DFT results

Q: What does PET-OMAD-S (machine-learned potential) give for CdPd3 (space group Pmm2, No. 25)?
A: The volume is 15.5 Å^3/atom.

Q: What does r2SCAN give for Cu2Ni3Co (space group P2/m, No. 10) (remark: without LO-TO splitting)?
A: The highest phonon wavenumber at q = 0 (without LO–TO splitting) is 291 cm⁻¹.

Task: estimate the PBEsol+D3(BJ) result for ordered Cs1.5Rb0.5S (space group P-4m2, No. 115).
Answer: ΔEf -1.20 eV atom⁻¹

Task: estimate the optPBE-vdW result for CdZnBe2Te4 (space group Pm, No. 6).
Answer: volume 27.7 Å^3/atom

Q: What does PBEsol+SOC give for ordered Cs1.5K0.5Te (space group P-4m2, No. 115)?
A: The calculated minimum direct band gap is 1.615 eV.

Task: estimate the EAM (force field) result for 4H-elemental silver (+2% biaxial strain parallel to (0001)).
Answer: volume 17.5 Å^3/atom
Measurements on unstrained Ag (P63/mmc) find a volume of 18.04 Å³/atom (diffraction).

Task: estimate the vdW-DF result for GaAuTiSc (space group P4mm, No. 99).
Answer: ΔEf -0.49 eV atom⁻¹

Q: What does r²SCAN+D3(BJ) give for La4TeSe3At4 (space group Cm, No. 8)?
A: The crystal density is 6.072 g cm⁻³, the mean nearest-neighbor separation is 3.134 Å, the a is 22.79 Å, the unit-cell edge length b is 4.938 Å, the c-axis lattice parameter is 8.623 Å and the conventional unit cell angle β is 97.17 deg.

Task: estimate the WC result for L10 FePt (space group P4/mmm) (at 12 GPa).
Answer: magnetic moment per atom 1.59 μB/atom
Measurements on FePt (P4/mmm) at ambient pressure find a net moment of 1.7 μB/atom.

Task: estimate the r²SCAN+SOC result for Ti4CN3 (space group P2/m, No. 10).
Answer: near-Fermi-level density of states (DOS, window half-width ≈ 0.2 eV) 0.335 states/eV per atom

Q: What does optB88-vdW give for InRb2SbTe4 (space group P2/m, No. 10)?
A: The ΔEf is -0.65 eV atom⁻¹.

Q: What does PET-MAD-S 1.6 (machine-learned potential) give for La3ZnCd2 (space group P4/mmm) (remark: without LO-TO splitting)?
A: The highest phonon wavenumber at q = 0 (without LO–TO splitting) is 110 cm⁻¹.

Task: estimate the HSE06 result for SrCaO2 (space group I41/amd) (+3% uniaxial strain along [110], other dimensions held).
Answer: calculated minimum direct band gap 4.948 eV

Task: estimate the PBEsol result for PtNaPS2O2 (space group Ima2, No. 46).
Answer: ΔEf -1.07 eV atom⁻¹

Q: What does rVV10 give for GaAlMg3Se6 (space group R3m, No. 160) (ε_[1-100] = +1.5%, uniaxial)?
A: The lowest Γ-point phonon frequency excluding acoustic modes (imaginary reported as negative) is 21.14 cm⁻¹.

Q: What does HSE06 give for CaAs2 (space group C2/m, No. 12)?
A: The calculated bandgap energy is 0.00 eV.

Task: estimate the HSE06 result for 15R-zinc sulphide.
Answer: calculated minimum direct band gap 3.452 eV
Measurements on ZnS (cubic, F-43m) find a band gap of 3.8 eV (single crystal).

Q: What does r2SCAN give for Ag2Au2ZrScMg2 (space group P-4m2, No. 115)?
A: The ΔEf is -0.48 eV atom⁻¹.

Task: estimate the r2SCAN result for Hg5CdSe2Te4 (space group Cm, No. 8) (pressure: 2 GPa).
Answer: lowest Γ-point phonon frequency excluding acoustic modes (imaginary reported as negative) 12.84 cm⁻¹

Q: What does PBEsol give for Al5N2P3 (space group Imm2, No. 44)?
A: The bulk modulus B0 is 115 GPa.

Task: estimate the WC result for NbHfGe2 (space group Imm2, No. 44).
Answer: calculated bandgap energy 0.00 eV

Task: estimate the HSE06 result for InAl2Co3Ir3Sc3 (space group Imm2, No. 44).
Answer: volume 14.6 Å^3/atom

Q: What does PBEsol give for W2NbC (space group Cmcm, No. 63)?
A: The volume is 13.2 Å^3/atom.

Q: What does r²SCAN+SOC give for CuSc5S8 (space group F-43m, No. 216)?
A: The ΔEf is -1.99 eV atom⁻¹.

Q: What does PBEsol give for ZnMg3Ge2O8 (space group P-3m1, No. 164)?
A: The directionally averaged long-wavelength refractive index is 1.869 and the linear birefringence (e-ray index minus o-ray index) is 0.010.

Task: estimate the LDA result for Cs2H2FCl3 (space group Fmm2).
Answer: ΔEf -1.75 eV atom⁻¹

Task: estimate the LDA result for LuH2I (space group R-3m, No. 166).
Answer: ΔEf -1.11 eV atom⁻¹

Task: estimate the PBEsol result for palladium cobaltate delafossite.
Answer: ΔEf -0.91 eV atom⁻¹

Task: estimate the DD-r²SCANH result for NiO2F2 (space group P-1, No. 2).
Answer: calculated bandgap energy 2.33 eV

Task: estimate the LDA result for AlIn2P2Sb (space group P-3m1, No. 164).
Answer: near-Fermi-level density of states (DOS, window half-width ≈ 0.2 eV) 0.393 states/eV per atom

Q: What does LDA give for IrTi (space group Cmmm, No. 65) ((001) biaxial strain, ε∥ = +1.5%, ε⊥ = 0)?
A: The calculated bandgap energy is 0.00 eV.
Experiment gives unstrained IrTi (phase not stated) a band gap of 0 eV (a metal, no gap).

Task: estimate the optB88-vdW result for NaAu (space group Cmcm).
Answer: calculated bandgap energy 0.00 eV